Simulation summary

[hybrid DFT (HSE06)] HfSnO4 [Pmmm], neutral Hf vacancy (site 2 of 2), 24-atom cell (remark: doubtful): calculated largest spacing between adjacent energy levels near the Fermi level = 1.215 eV
[r2SCAN50] monoclinic CoNa2O4Sn [#10], Cl-on-O substitution (3-fold site), substituted fraction x = 1/16 (remark: doubtful: the moment doesn't fit the electron count, so bands are partly filled on this k-mesh): calculated largest spacing between adjacent energy levels near the Fermi level = 4.780 eV, calculated HOMO-LUMO gap = 0.000 eV, cell spin magnetic moment = 12 μ_B, largest on-site spin moment = 2.775 μ_B
[WC] Ba2HfZrO6 [Fm-3m]: calculated largest spacing between adjacent energy levels near the Fermi level = 3.220 eV, calculated HOMO-LUMO gap = 3.220 eV
[B1WC] Ba2CaSnSe4 [P2/m]: calculated largest spacing between adjacent energy levels near the Fermi level = 2.352 eV, calculated HOMO-LUMO gap = 2.352 eV
[DFT-PBEsol] tetragonal O4PtSn [#109]: calculated largest spacing between adjacent energy levels near the Fermi level = 0.736 eV, calculated HOMO-LUMO gap = 0.736 eV
[hybrid DFT (HSE06)] tetragonal CsF4Mn [#85], Cd-on-Mn substitution, substituted fraction x = 1/4: calculated largest spacing between adjacent energy levels near the Fermi level = 3.743 eV, calculated HOMO-LUMO gap = 3.743 eV, cell spin magnetic moment = 11 μ_B, largest on-site spin moment = 3.425 μ_B
[hybrid DFT (HSE06)] rhombohedral CoCr2GaO6 [#146] (remark: doubtful): calculated largest spacing between adjacent energy levels near the Fermi level = 2.790 eV
[vdW-DF-cx] Cs2Li3GaO4 [Ibam], Mn substituting for Li (site 2 of 2), 1 in 12 (remark: doubtful: the moment doesn't fit the electron count, so bands are partly filled on this k-mesh): calculated largest spacing between adjacent energy levels near the Fermi level = 1.516 eV, calculated HOMO-LUMO gap = 0.000 eV
[hybrid DFT (HSE06)] B2Co3O6 kotoite, Al-on-Co substitution (site 1 of 2), substituted fraction x = 1/12 (remark: not the ground state): calculated largest spacing between adjacent energy levels near the Fermi level = 1.933 eV, calculated HOMO-LUMO gap = 1.933 eV, cell spin magnetic moment = 32 μ_B, largest on-site spin moment = 2.709 μ_B
[B3LYP] wurtzite AsIn [#186], Ga-on-In substitution, substituted fraction x = 1/18: calculated largest spacing between adjacent energy levels near the Fermi level = 0.324 eV, calculated HOMO-LUMO gap = 0.324 eV; vs observed: AsIn (wurtzite, P63mc): band gap = 0.44 eV (nanostructure, 300 K, polarized photocurrent spectroscopy)
[DFT (r2SCAN)] rhombohedral CrCsTe2 [#160]: calculated largest spacing between adjacent energy levels near the Fermi level = 0.684 eV, calculated HOMO-LUMO gap = 0.684 eV
[PBE0-1/3] cubic AlCs2F6Na [#225], S-on-F substitution, substituted fraction x = 1/24 (remark: doubtful: the run may have ended in a false, metastable or unconverged electronic or spin state): calculated largest spacing between adjacent energy levels near the Fermi level = 5.133 eV, calculated HOMO-LUMO gap = 0.000 eV
[hybrid DFT (HSE06)] ilmenite-type CuO3V [#148], Cd-on-vanadium substitution, substituted fraction x = 1/8 (remark: doubtful): calculated largest spacing between adjacent energy levels near the Fermi level = 0.839 eV
[HSE06+D3(BJ)] tetragonal AsB2P [#115]: calculated largest spacing between adjacent energy levels near the Fermi level = 1.805 eV, calculated HOMO-LUMO gap = 1.805 eV
[DD-RSH-CAM] delafossite CuO2Y [#166], P-on-O substitution, substituted fraction x = 1/26 (remark: doubtful: the cells may be in different spin or electronic states, so their differences needn't come from the stated change): calculated largest spacing between adjacent energy levels near the Fermi level = 2.027 eV; vs observed: undoped CuO2Y (phase not stated): optical gap = 3.5 eV
[HSEsol] tetragonal Ga2S2Te [#109], B-on-Ga substitution, substituted fraction x = 1/12: calculated largest spacing between adjacent energy levels near the Fermi level = 2.833 eV, calculated HOMO-LUMO gap = 2.833 eV
[GW (G0W0 from r2SCAN)] tetragonal AlGaN4Sc2 [#82], In-on-Al substitution, substituted fraction x = 1/4: calculated largest spacing between adjacent energy levels near the Fermi level = 3.914 eV, calculated HOMO-LUMO gap = 3.914 eV
[DD-r2SCANH] orthorhombic BaLa2MgO5 [#71], neutral vacancy on the Ba sublattice, 45-atom host supercell: calculated largest spacing between adjacent energy levels near the Fermi level = 4.179 eV, cell spin magnetic moment = 2 μ_B, largest on-site spin moment = 0.188 μ_B
[r2SCAN+D4] delta′-SrSiO3 [P21/c], In substituting for Si (site 1 of 2), 1 in 8: calculated largest spacing between adjacent energy levels near the Fermi level = 4.006 eV, calculated HOMO-LUMO gap = 0.451 eV
[DSH] monoclinic AlClS [#11], neutral interstitial H atom, 48-atom host supercell (remark: doubtful: a hybrid seldom loses a moment, so this one has probably kept a false state from its start): calculated largest spacing between adjacent energy levels near the Fermi level = 4.688 eV, calculated HOMO-LUMO gap = 0.000 eV, cell spin magnetic moment = 0.000 μ_B, largest on-site spin moment = 0.000 μ_B
[hybrid DFT (HSE06)] triclinic BaCrF8Sn2 [#2]: calculated largest spacing between adjacent energy levels near the Fermi level = 3.051 eV, calculated HOMO-LUMO gap = 3.051 eV, largest on-site spin moment = 3.189 μ_B
[DD-RSH-CAM] cubic Gd2O7Sn2 [#227], Ge-on-Sn substitution, substituted fraction x = 1/8: calculated largest spacing between adjacent energy levels near the Fermi level = 5.602 eV, calculated HOMO-LUMO gap = 5.602 eV, cell spin magnetic moment = 56 μ_B, largest on-site spin moment = 6.980 μ_B; vs observed: undoped Gd2O7Sn2 (Fd-3m): band gap = 4.9 eV (experimental value quoted from Pei et al.)
[SOGGA] monoclinic CrLiO7P2 [#4], N-on-O substitution (site 1 of 7), substituted fraction x = 1/28: calculated largest spacing between adjacent energy levels near the Fermi level = 0.792 eV, calculated HOMO-LUMO gap = 0.211 eV
[DFT-PBEsol] monoclinic Gd2O4Zn [#12], neutral vacancy on the O sublattice (site 3 of 4), 28-atom host supercell: calculated largest spacing between adjacent energy levels near the Fermi level = 2.043 eV, calculated HOMO-LUMO gap = 2.043 eV